rev-vdW-DF2 predicts that CO2 (Pnma) (at 1 GPa) (remark: doubtful: the differences between the cells may be largely numerical noise or rounding; without LO-TO splitting) has a highest zone-center phonon of 2338 cm-1. When CO2 (alpha-CO2 (cubic), Pa-3) is measured, the highest zone-centre phonon is 2344 cm⁻¹ (film, 65 K, infrared transmission spectroscopy).
N12 predicts that GaIn3As2Sb2 (Pmm2) (remark: without LO-TO splitting) has a highest zone-center phonon of 222 cm-1.
SevenNet-0+D3(BJ) (machine-learned potential) predicts that C8H2F4O4 (C2/m) (remark: doubtful: it relaxed to a cell whose proportions differ from the given one's by over 8%; without LO-TO splitting) has a highest zone-center phonon of 2431 cm-1.
DFT (LDA) predicts that ZnPb3SeTe3 (P3m1) (remark: without LO-TO splitting) has a highest zone-center phonon of 189 cm-1.
PET-OMat-S (machine-learned potential) predicts that MgSn3N4 (Pm-3m) (remark: without LO-TO splitting) has a highest zone-center phonon of 394 cm-1.
DFT (PBEsol) gives Mg2GeSe4 (Fd-3m) (remark: without LO-TO splitting) a highest zone-center phonon of 308 cm-1.
PET-OMAD-S (machine-learned potential) gives GaCd2LiTe4 (I-42m) (remark: without LO-TO splitting) a highest zone-center phonon of 314 cm-1.
DFT (PBEsol) gives TiW5N6 (P3m1) (remark: without LO-TO splitting) a highest zone-center phonon of 754 cm-1.
PET-MAD-S 1.6 (machine-learned potential) gives Nb2C3 (Cmcm) (remark: without LO-TO splitting) a highest zone-center phonon of 1316 cm-1.
WC gives LaMg2Sr (Fm-3m) (remark: without LO-TO splitting) a highest zone-center phonon of 189 cm-1.
HISS gives PuSi (Fm-3m) (remark: not the ground state; doubtful; without LO-TO splitting) a highest zone-center phonon of 250 cm-1.
MACE-MPA-0 (machine-learned potential) gives Co6Ru (C2/m) (remark: without LO-TO splitting) a highest zone-center phonon of 208 cm-1.